DFT results

r2SCAN gives LiGe (space group Immm, No. 71) a cell volume per atom of 19.8 Å³/atom. As measured, LiGe (I41/a) has a volume of 17.23 Å³/atom (293 K, diffraction).
r2SCAN predicts that hcp Ta (space group P63/mmc) has a cell volume per atom of 18.5 Å³/atom. In experiments on Ta (P-421m), the volume is 18.34 Å³/atom (diffraction).